PbSrPBr (R3m) by PET-OMat-S (machine-learned potential) (remark: without LO-TO splitting) -> highest Γ-point phonon frequency 250 cm^-1
MgZn₈ (I4/mmm, #139) by r2SCAN -> calculated electronic band gap 0.0 eV
In2Se5 (Cc) by rev-vdW-DF2 -> hole conductivity effective mass (directional harmonic mean) 1.021 m_e
ZnIn₂SnAs₄ (I4̄2m, #121) by SG4 -> C44 37.10 GPa, isotropic Poisson ratio (VRH) 0.297, aggregate compressional wave velocity V_P 4.144 km s⁻¹, polycrystalline transverse sound velocity 2.225 km s⁻¹, Debye temperature derived from elastic moduli 248.1 K
Cd₃NbAu₄ (P4/mmm, #123), using the Mg₃NbAu₄ cell parameters by PBEsol -> average nearest-neighbour interatomic distance 2.823 Å, average distance from the Cd site to its 12 nearest neighbors 2.919 Å
Ti₄FeAl₂O (P3̄m1, #164) by PBEsol+SOC -> average DOS within approximately ±0.2 eV of the Fermi level 0.672 states/eV per atom, largest atomic spin magnetic moment 0.212 Bohr magnetons, maximum magnitude of the site-projected orbital moment 0.002 Bohr magnetons
Na2Ba2UO2S4 (P-1), +3% biaxial strain in the (001) plane by PET-OMat-S (machine-learned potential) -> V/N 25 Å³ per atom [measured: unstrained Na2Ba2UO2S4 (P-1): volume 22.92 Å³/atom (100 K, diffraction)]
Mg₃ZnHg₂S₄Se₂ (P1, #1) by PBEsol -> formation energy from the elements -0.9 eV atom⁻¹
Zr₃Ta₅N₆ (C2/m, #12) by r2SCAN -> average distance from the Zr site to its 4 nearest neighbors 2.238 Å
Cu3Ge (Pm-3m), +2.25% shear strain between [001] and [110] by PBEsol+D3(BJ) -> average DOS within approximately ±0.2 eV of the Fermi level 0.294 states/eV per atom, average electron speed at the Fermi level 10.09 10⁵ m/s, elastic strain energy 1.643 meV per atom, τ_shear 1.957 GPa
MnB4 (Immm), +1% biaxial strain in the (001) plane by PBEsol -> unit-cell edge length a 2.964 Å, cell length b 4.638 Å, length of lattice vector c 5.343 Å, crystallographic density D_x 4.439 g/cm³, average nearest-neighbour interatomic distance 1.775 Å, d_min(Mn–first shell) 2.048 Å [measured: unstrained MnB4 (monoclinic): density 4.45 g/cm³ (theoretical density from lattice)]
La2Ag3Pd (Pmm2) by SevenNet-0 (machine-learned potential) -> minimum optical phonon frequency ω_min at the Γ point (imaginary modes negative) 24.48 cm^-1